Simulation summary

According to GGA-PBEsol, TiCo5Al4 in P4/mmm has a lattice constant a of 2.869 angstrom, a unit cell dimension c of 14.04 angstrom, a theoretical density of 6.471 g/cm3 and a mean nearest-neighbour (NN) spacing of 2.458 angstrom. At the r²SCAN level, Ag8In in I4/mmm (remark: doubtful: the k-mesh, or the interpolation on it, may be too coarse) shows a lattice constant a of 8.752 angstrom, a unit cell dimension c of 4.171 angstrom and a mean nearest-neighbour (NN) spacing of 2.896 angstrom. According to r²SCAN, iridium(IV) fluoride in Fdd2 (biaxial ε∥ = -1%, (100) plane) has a lattice constant a of 9.340 angstrom, a unit-cell edge length b of 9.636 angstrom, a unit cell dimension c of 5.609 angstrom, a theoretical density of 7.058 g/cm3, a mean nearest-neighbour (NN) spacing of 1.926 angstrom and a smallest first-neighbour distance of iridium of 1.873 angstrom. In experiments on IrF4 (Fdd2), a = 9.25 Å (296 K, X-ray powder diffraction, on the paper's own axes). According to r²SCAN, Sc3P2Bi in P63/mmc has a lattice constant a of 3.829 angstrom, a unit cell dimension c of 20.09 angstrom, a theoretical density of 5.285 g/cm3, a mean nearest-neighbour (NN) spacing of 2.698 angstrom, a smallest first-neighbour distance of scandium of 2.612 angstrom and a first-shell Sc bond distance (max.) of 2.690 angstrom. At the rVV10 level, C8H12O4 in P-1 shows a lattice constant a of 5.666 angstrom, a unit-cell edge length b of 5.958 angstrom, a unit cell dimension c of 6.181 angstrom, a theoretical density of 1.504 g/cm3 and a mean nearest-neighbour (NN) spacing of 1.129 angstrom. At the r²SCAN level, Cd5HgO6 in C2/m shows a lattice constant a of 5.828 angstrom, a unit-cell edge length b of 10.07 angstrom, a unit cell dimension c of 5.826 angstrom, a theoretical density of 8.861 g/cm3, a mean nearest-neighbour (NN) spacing of 2.340 angstrom and a β (conventional cell) of 109.7 °. At the HSE06+D3 level, C22H24S2 in P-1 (external pressure of 1.5 GPa) shows a lattice constant a of 4.328 angstrom, a unit-cell edge length b of 7.626 angstrom, a unit cell dimension c of 12.40 angstrom, a theoretical density of 1.444 g/cm3, a mean nearest-neighbour (NN) spacing of 1.164 angstrom and a smallest first-neighbour distance of sulfur of 1.718 angstrom. According to r²SCAN, lutetium orthoniobate in I41/amd has a lattice constant a of 7.153 angstrom, a unit cell dimension c of 6.607 angstrom, a theoretical density of 6.521 g/cm3 and a mean nearest-neighbour (NN) spacing of 1.907 angstrom. At the r²SCAN level, PbCdTe2 in R3m shows a lattice constant a of 4.643 angstrom, a unit cell dimension c of 26.34 angstrom, a theoretical density of 5.824 g/cm3 and a mean nearest-neighbour (NN) spacing of 2.914 angstrom. According to r²SCAN, XA-type Fe2CoSi has a lattice constant a of 5.566 angstrom, a theoretical density of 7.656 g/cm3 and a mean nearest-neighbour (NN) spacing of 2.410 angstrom. As measured, Fe2CoSi (F-43m) has a = 5.64 Å (polycrystal, 295 K, powder X-ray diffraction). According to HSE06, La2AgAs2O in C2/m (uniaxial strain ∥ [001]: -0.8%) has a lattice constant a of 15.34 angstrom, a unit-cell edge length b of 4.400 angstrom, a unit cell dimension c of 10.95 angstrom, a theoretical density of 6.838 g/cm3, a mean nearest-neighbour (NN) spacing of 2.477 angstrom and a smallest first-neighbour distance of lanthanum of 2.368 angstrom. According to HSE06+D3, α-As2Te3 in C2/m (-1.6% biaxial strain in the (100) plane) has a lattice constant a of 14.60 angstrom, a unit-cell edge length b of 3.928 angstrom, a unit cell dimension c of 9.782 angstrom, a theoretical density of 6.324 g/cm3, a mean nearest-neighbour (NN) spacing of 2.677 angstrom and a smallest first-neighbour distance of tellurium of 2.625 angstrom. In the lab, As2Te3 (C2/m) shows a = 14.342, b = 4.016, c = 9.89 Å (300 K, powder X-ray diffraction, on the paper's own axes). In the lab, unstrained As2Te3 (monoclinic, C2/m) shows a density of 6.25 g/cm³.